DFT results

Calculations on Fe2Pd3Ni3 [Pmmm] (-3% biaxial strain in the (001) plane, other dimensions held) with r2SCAN+rVV10 yield a DOS within ~0.2 eV of E_F of 0.584 states/eV per atom, a spin polarization around the Fermi energy of -56.07 %, a largest single-site spin moment (m_max) of 3.341 μB, a m_L (most magnetic element) of 0.046 μB, a strain energy E_s of 35.03 meV/atom and a mean biaxial stress (tension positive) of -16.08 GPa. With HSE06, we obtain for Nb3Ta4 [P6/mmm] a volume per atom of 18.4 A^3/atom. Calculations on Al2Ru [Fddd] (uniaxially strained by +2.4% along [010]) with TASK yield a theoretical minimum vertical band gap of 1.450 eV. With r2SCAN+D3(BJ), we obtain for ReMo4S6Te4 [R3m] (pressure: 2 GPa) a DOS within ~0.4 eV of E_F of 0.266 states/eV per atom. With PET-MAD-S 1.6 (machine-learned potential), we obtain for SnSr3S4 [Pm-3m] a longitudinal sound velocity v_l (polycrystalline) of 4.960 km/s, a v_t (polycrystal) of 2.881 km/s and a Debye temperature derived from elastic moduli of 317.6 K. Calculations on Sn3Rh5 [Cmmm] with PBEsol yield a volume per atom of 15.7 A^3/atom. With r2SCAN, we obtain for Ir5Cu [P4/mmm] a volume per atom of 13.9 A^3/atom. Calculations on Bi2FePdSr [F222] with PBEsol+DMFT yield a theoretical band-gap energy of 0.00 eV. Calculations on LiTiRhSn [F-43m] with HSE06 yield a minimum optical phonon frequency ω_min at the Γ point (imaginary modes negative) of 193.6 cm⁻¹. Calculations on In2AsB2P5 [I-4m2] with HISS+SOC yield a DOS within ~0.2 eV of E_F of 0.404 states/eV per atom. Calculations on Pb3O4 [Pbam] (pressure: 9 GPa) with r2SCAN yield a volume per atom of 15.0 A^3/atom. Experiment gives Pb3O4 (P42/mbc) at ambient pressure a volume of 18.20 Å³/atom (293 K, diffraction). With PBEsol, we obtain for RhCrF6 [P-31c] (in the CuRhF6 lattice) a largest single-site spin moment (m_max) of 2.737 μB.